First-principles data

[TPSS] AuCuSn2 in P-3m1, -2.4% uniaxial strain along [0001]: density of states within about 0.2 eV of the Fermi level = 0.314 states/eV per atom, mean Fermi velocity = 11.70 10⁵ m/s
[optB88-vdW] Cu4SiCS6 in C2 (remark: doubtful): electron effective mass = 0.88 m_e
[MACE-MPA-0 (machine-learned potential)] LiInTe2 in Imma: volume = 28 Å³/atom
[GGA-PBE] MnO2 in P42nm, +1% uniaxial strain along [110]: volume = 9 Å³/atom [expt.: unstrained MnO2 (P42/mnm): volume = 9.21 Å³/atom (diffraction)]
[GGA-PBE] ordered AlSb0.5As0.5 in P-4m2: formation energy = -0.3 eV/atom
[PBE+rVV10L] Heusler LiPd2Ge in Fm-3m: lowest optical phonon at the zone centre (negative if imaginary) = 126.0 cm⁻¹
[GGA-PBE] ordered In0.25Ga0.25Al0.5N in I-42m, +4.5% shear strain between [100] and [001]: energy relative to the unstrained cell = 10.19 meV/atom, shear stress = 5.989 GPa
[GGA-PBEsol] HgSeSnTe, free-standing 2D crystal, +1.5% biaxial strain in its plane (remark: doubtful): electron affinity = 4.6 eV
[GGA-PBEsol] Mg5ZnO6 in C2/m: electron effective mass = 0.33 m_e
[LDA] BaKNbO6Zr in F-43m: hole mass (harmonic mean over directions) = 1.328 m_e
[revPBE] cubic I3PbRb: formation energy = -1.0 eV/atom
[PET-OMAD-S (machine-learned potential)] alpha-Sn in Fd-3m, at 2 GPa: volume = 33 Å³/atom [expt.: Sn (Fd-3m) at ambient pressure: volume = 34.19 Å³/atom (diffraction)]
[PET-OMat-S+D3(BJ) (machine-learned potential)] PtS5SeSn2 in P3m1: bulk modulus = 41 GPa
[GFN1-xTB (tight binding)] Nb3MoS5Se3 in Cm (remark: doubtful: it relaxed to a cell whose proportions differ from the given one's by over 8%): volume = 17 Å³/atom
[SevenNet-l3i5 (machine-learned potential)] AgCu5Pt2 in Cmmm: bulk modulus = 163 GPa
[MACE-MPA-0 (machine-learned potential)] Cd2HgTe3 in C2221: energy relative to the I-4m2 order = -0.280 meV/atom
[GGA-PBEsol] delta1-MoN, +2% uniaxial strain along [1-100] (remark: without LO-TO splitting): highest zone-center phonon = 503 cm-1
[r²SCAN] TiPt2S2Se4, sheet, -2% uniaxial strain along a shortest lattice vector: electron effective mass = 0.81 m_e
[LDA] gamma-CdH2O2, +2% uniaxial strain along [100]: computed band gap = 1.5 eV [expt.: CdH2O2 (P-3m1): band gap = 4.45 eV (nanostructure, 40 nm, optical absorption)]
[MACE-MPA-0 (machine-learned potential)] HfO4Ta in R-3m: formation energy = -3.1 eV/atom
[HSE06@PBE] ordered Cd0.25Zn0.75S0.625Se0.375 in P3m1: computed band gap = 1.7 eV
[MACE-MPA-0 (machine-learned potential)] CoCuGeSi in Pm, +0.8% uniaxial strain along [010]: energy relative to the unstrained cell = 0.123 meV/atom, uniaxial stress, positive in tension = 0.383 GPa
[GGA-PBEsol] YSc3Al2N6 in C2, -2% biaxial strain in the (001) plane: computed smallest direct gap = 1.217 eV
[GGA-PBEsol] ordered Ga0.25Al0.75Sb in Cc: computed band gap = 0.7 eV
[GGA-PBE] GeSi3TaTi in C2, at 3 GPa: density of states within about 0.2 eV of the Fermi level = 0.265 states/eV per atom
[GGA-PBE] O6RuSnSr2 in I4/m: magnetic moment = 0.2 μB/atom
[PBE+D3(BJ)] O6PbSn2Sr in Amm2: computed band gap = 1.2 eV
[PET-OMat-S (machine-learned potential)] Al10CuTa in R-3, +2% uniaxial strain along [0001]: volume = 16 Å³/atom
[optB88-vdW] Ge9Si2Sn in Cm, +4.5% uniaxial strain along [010]: energy relative to the unstrained cell = 15.50 meV/atom, uniaxial stress, positive in tension = 4.298 GPa
[GGA-PBE] Mo2Si6Ti in C222: density of states within about 0.2 eV of the Fermi level = 0.368 states/eV per atom
[r²SCAN] C6Si5Sn in P3m1, at 4.5 GPa: hole mass (harmonic mean over directions) = 0.607 m_e
[GGA-PBE] CoNiRu2Si8 in C2/m: volume = 14 Å³/atom